With perturbation theory (r2SCAN), we obtain for WAuCuTe4 (space group I222) (temperature: 600, bands: hse06, carriers: holes, doping: 19) an AMSET input high-frequency relative permittivity of 9.8.
With hybrid DFT (HSE06), we obtain for K8Bi3Ta5O24 (space group Pm-3m) a V/N of 13 Å³ per atom.
Calculations on cubic antiperovskite Mg3PN(110) surface with DFT (r2SCAN) yield a surface energy per unit area of 1.2 J/m^2.
Calculations on half-Heusler AlLiSi(311) surface with DFT (r2SCAN) (remark: perhaps lowered by a distortion) yield a surface energy per unit area of 0.7 J/m^2.
Calculations on CrB-type TaB with DFT (r2SCAN) yield a V/N of 11 Å³ per atom. When it is measured, the volume is 11.21 Å³/atom (diffraction).
With r2SCAN+rVV10, we obtain for La2ZrSe5 (space group Pnma) a ρ of 6.39 g/cc, an energy relative to competing phases of -41 meV per atom and a cohesive energy of 5.60 eV per atom.
Calculations on WTi3N4 (space group Pm-3m) with DFT (r2SCAN) yield a net magnetization of 0.0 Bohr magnetons per atom.
With Boltzmann equation in PET-MAD, on a structure that the potential relaxed and DFT didn't, we obtain for GaZnHgCuTe4 (space group Pc) (temperature: 300) a mean LTC at 300 K (phonon Boltzmann equation, machine-learned force field) of 2.71 W/mK, a lattice thermal conductivity (LTC) along the highest-LTC direction, MLFF-based BTE, 300 K of 2.92 W/mK, a smallest principal value of the MLIP-based BTE lattice thermal conductivity tensor at 300 K of 2.46 W/mK, a max-to-min anisotropy ratio of the phonon thermal conductivity at 300 K from BTE calculations with a machine-learned force field of 1.19, an average lattice thermal conductivity without isotope scattering at 300 K from the Boltzmann transport equation with a machine-learned interatomic potential of 2.73 W/mK and a MLIP-BTE average phonon linewidth normalized by frequency at 300 K of 1.68 %.
With HSEsol, we obtain for SnHf2BaS6 (space group Pmn2_1) an optical permittivity ε_opt of 7.73, a lowest zone-centre optical mode frequency of 33 cm^-1 and an ω_max(Γ) with LO–TO splitting of 352 cm^-1.
With DFT (PBEsol), we obtain for half-Heusler NiTiGe a modulus of rigidity of 91 GPa and a modulus of elasticity of 230 GPa.
Calculations on AgScTe2 (space group R-3m) with DFT (r2SCAN) yield a bulk modulus B0 of 55 GPa.
With r2SCAN+rVV10, we obtain for InCd2SbTe2 (space group Pmn2_1) a ρ of 5.73 g/cc, an energy relative to competing phases of 10 meV per atom and a cohesive energy of 2.59 eV per atom.